{"formula": "monoclinic ordered In0.4Ga0.2Al0.4Sb", "sg": "Cm", "case": "-1.5% biaxial strain parallel to (001)", "xc": "vdW-DF2", "calculated band gap [eV]": 0.00}
{"formula": "monoclinic Al3 O6 Sc1", "sg": "Cm", "case": "(100) biaxial strain, ε∥ = +3.6%, ε⊥ = 0", "xc": "PBEsol", "hole mass (harmonic mean over directions) [m_e]": 3.222, "energy relative to the unstrained cell [meV/atom]": 33.17, "mean in-plane stress, positive in tension [GPa]": 13.54}
{"formula": "cinnabar-type HgSe", "sg": "P3221", "case": "+0.75% biaxial strain in the (0001) plane", "xc": "PBE+D3(BJ)", "energy relative to the unstrained cell [meV/atom]": 0.343, "mean in-plane stress, positive in tension [GPa]": 0.280}
{"formula": "h-BN", "xc": "GW (G0W0 from PBE)", "calculated smallest direct gap [eV]": 4.908, "lab value": "BN (hexagonal (layered), P63/mmc): smallest direct gap = 6.42 eV (film, 300 K, photocurrent excitation spectroscopy)"}
{"formula": "rhombohedral ordered Cd0.5Zn0.5O", "sg": "R3m", "case": "-0.5% biaxial strain parallel to (11-20)", "xc": "PBE", "lowest optical phonon at the zone centre (negative if imaginary) [cm⁻¹]": 61.83}
{"formula": "trigonal ordered Cd0.25Zn0.75S0.75Se0.25", "sg": "P3m1", "case": "+3% biaxial strain parallel to (0001)", "xc": "PBEsol", "volume [Å³/atom]": 22.2}
{"formula": "trigonal ordered Ta0.75Nb0.25S1.75Se0.25", "sg": "P3m1", "xc": "r2SCAN+SOC", "remark": "doubtful", "density of states within about 0.4 eV of the Fermi level [states/eV per atom]": 0.613}
{"formula": "HfZrO4", "sg": "P-4m2", "case": "+2.4% biaxial strain in the (001) plane", "xc": "HSE06+D3(BJ)", "calculated band gap [eV]": 5.50}
{"formula": "NaBiO3", "sg": "R3c", "xc": "LDA", "density [g/cm³]": 7.237, "mean distance to the nearest neighbour [Å]": 2.116, "lattice constant a [Å]": 5.621, "lab value": "NaBiO3 (R-3): density = 6.5 g/cm³ (given as relative density)"}
{"formula": "monoclinic ordered W0.25Mo0.75STe", "sg": "Pm", "case": "+1.5% biaxial strain parallel to (001)", "xc": "PBE+D3(BJ)", "density of states within about 0.4 eV of the Fermi level [states/eV per atom]": 0.360, "energy relative to the unstrained cell [meV/atom]": 5.425, "mean in-plane stress, positive in tension [GPa]": 2.810}
{"formula": "monoclinic B2 Nb2 O7 S1", "sg": "Cm", "xc": "GW (G0W0 from PBE)", "calculated band gap [eV]": 2.21}
{"formula": "hexagonal Li2 O8 Ti3 V1", "sg": "P6_3mc", "xc": "PBE+U", "largest spin moment on one atom [μB]": 2.500}
{"formula": "tetragonal ordered Sn0.0625Ge0.0625Si0.875", "sg": "P-42m", "xc": "PET-OMat-S (machine-learned potential)", "bulk modulus [GPa]": 81}
{"formula": "trigonal Hg1 N1 P1 Si1", "sg": "P3m1", "case": "under uniaxial strain of +1.5% in the [11-20] direction", "xc": "rSCAN", "energy relative to the unstrained cell [meV/atom]": 1.531, "uniaxial stress, positive in tension [GPa]": 1.903}
{"formula": "rhombohedral C1 N1 Ta1 V1", "sg": "R3m", "xc": "PBE", "density of states within about 0.2 eV of the Fermi level [states/eV per atom]": 0.427, "mean Fermi velocity [10⁵ m/s]": 4.671}
{"formula": "rhombohedral Al1 B1 O3", "sg": "R-3c", "case": "same cell size and shape as GaBO3", "xc": "TPSS", "calculated smallest direct gap [eV]": 5.597}
{"formula": "Sb2 Se1 Te2", "case": "ultrathin sheet, under an in-plane biaxial strain of -1.5%", "xc": "PBEsol", "lowest optical phonon at the zone centre (negative if imaginary) [cm⁻¹]": 51.36}
{"formula": "trigonal ordered W0.25Mo0.75N", "sg": "P-3m1", "case": "under uniaxial strain of -2.25% in the [0001] direction", "xc": "r2SCAN", "volume [Å³/atom]": 10.0}
{"formula": "Cd1 Ge1 I4", "case": "ultrathin sheet", "xc": "PW91", "calculated band gap [eV]": 1.99}
{"formula": "Sn2N2S", "sg": "P63/mmc", "xc": "r2SCAN", "volume [Å³/atom]": 15.0}
{"formula": "Mn3Fe3GaGe", "sg": "P4mm", "case": "+2.25% biaxial strain in the (001) plane", "xc": "PBE", "volume [Å³/atom]": 12.3}
{"formula": "Ga2NAs", "sg": "P3m1", "xc": "PET-OMAD-S (machine-learned potential)", "formation energy [eV/atom]": -0.13}
{"formula": "orthorhombic ordered Ge0.25Si0.75O2", "sg": "Pmmm", "case": "ε = -1.5% along [001], all other strain components zero", "xc": "PBEsol", "calculated band gap [eV]": 4.10}
{"formula": "orthorhombic Ni2 O5 Sr2", "sg": "Pbam", "xc": "PBE+U", "volume [Å³/atom]": 12.9}
{"formula": "trigonal Mo1 Re1 S3 Se1", "sg": "P3m1", "case": "-1.5% biaxial strain parallel to (0001)", "xc": "PBE+D3(BJ)", "strain normal to the (0001) plane [%]": 1.234}
{"formula": "cubic Li3Bi", "sg": "Fm-3m", "xc": "PBEsol", "density [g/cm³]": 5.201, "mean distance to the nearest neighbour [Å]": 2.878, "lattice constant a [Å]": 6.645, "mean distance from the Bi site to its 8 nearest neighbours [Å]": 2.878, "lab value": "density = 5.03 g/cm³ (cubic, X-ray), a = 6.721 Å (cubic BiF3 type)"}
{"formula": "hexagonal Au1 Ir1 Nd1 Si3", "sg": "P-6m2", "xc": "LAK", "density of states within about 0.2 eV of the Fermi level [states/eV per atom]": 0.880, "spin polarisation near the Fermi level [%]": 63.25, "largest spin moment on one atom [μB]": 3.116}
{"formula": "trigonal ordered GaP0.5As0.5", "sg": "P3m1", "case": "same cell size and shape as In2PAs", "xc": "PET-OMAD-S+D3(BJ) (machine-learned potential)", "remark": "without LO-TO splitting", "highest zone-center phonon [cm-1]": 262}
{"formula": "tetragonal Ni1 O1", "sg": "P4_2/mmc", "case": "under uniaxial strain of -1% in the [100] direction", "xc": "PBE", "remark": "without LO-TO splitting", "highest zone-center phonon [cm-1]": 642, "lab value": "unstrained Ni1 O1 (R-3m): highest zone-centre phonon = 398.6 cm⁻¹ (295 K, infrared reflectivity)"}
{"formula": "tetragonal Cu2 Sc1", "sg": "I4/mmm", "case": "-0.8% biaxial strain parallel to (001)", "xc": "PBE", "remark": "without LO-TO splitting", "highest zone-center phonon [cm-1]": 251}
{"formula": "tetragonal K3 Nb1 O8", "sg": "I-42m", "case": "-1% biaxial strain parallel to (110)", "xc": "PBEsol", "strain normal to the (110) plane [%]": 0.847}
{"formula": "rhombohedral Hf1 La2 O6 Pb1", "sg": "R-3", "case": "at p = 1.5 GPa", "xc": "HSE06@PBE", "calculated band gap [eV]": 3.45}